Computed values

- Mg2SSe (space group R-3m), +0.5% biaxial strain in the (0001) plane: hybrid DFT (HSE06) calculated band gap 2.9 eV
- SrAlGaB₂O₇ (space group R3, No. 146), under biaxial strain of +3% in the (0001) plane: hybrid DFT (HSE06) calculated band gap 5.9 eV
- Y₂ScInN₄ (space group I4/mmm, No. 139), under 3 GPa: hybrid DFT (HSE06) calculated band gap 1.7 eV
- NiCu3 (space group Pm-3m): hybrid DFT (HSE06) calculated band gap 0.0 eV [measured: Cu0.75Ni0.25 (alloy, Fm-3m): band gap 0 eV (metallic, no gap)]
- Al₂SbAs (space group P4̄m2, No. 115), superlattice, 4/4 stacking: PBE0 calculated band gap 2.2 eV
- bixbyite In2O3 (space group Ia-3), +2.4% biaxial strain in the (001) plane: hybrid DFT (HSE06) calculated band gap 2.4 eV [measured: unstrained In2O3 (cubic bixbyite, Ia-3): band gap 2.7 eV (single crystal, photoemission)]
- FePtNi₁₀ (space group C2/m, No. 12), uniaxial strain ε = -2.4% along [010]: optB86b-vdW calculated band gap 0.0 eV
- In₂Al₃As₃P₂ (space group Imm2, No. 44), under 8 GPa: DFT (r2SCAN) calculated band gap 1.4 eV
- Cr₃Al (space group Pm3̄n, No. 223), with the lattice vectors of Cr₃Si: AM05 calculated band gap 0.0 eV
- Y₄PAsBiSb (space group P2/m, No. 10): hybrid DFT (HSE06) calculated band gap 0.0 eV
- Sn3Ge3S2Se2Te2 (space group Cm): optB88-vdW calculated band gap 0.4 eV
- Pb₅Se₄Te (space group R3̄m, No. 166): hybrid DFT (HSE06) calculated band gap 0.9 eV